Calculated properties

Calculations on the (1 1 1) facet of zinc-blende cobalt mononitride with r²SCAN yield a surface energy of 1.4 J/m2.
With derived from diffusion Monte Carlo on cohesion (with LDA's fixed nodes) and from the RPA on formation and cohesion (on r²SCAN's orbitals), we obtain for B6O [R-3m] a shortfall of the RPA's cohesive energy of 0.41 eV per atom.
With r²SCANh, we obtain for the lead tantalum oxide PbTa4O11 [P2/c, No. 13] a volume of 13 Å³/atom. Experimentally, PbTa4O11 (R3) has a volume of 12.94 Å³/atom (diffraction).
With r²SCAN+rVV10, we obtain for copper stannate [Ibca, No. 73] a formation energy of -1.4 eV/atom.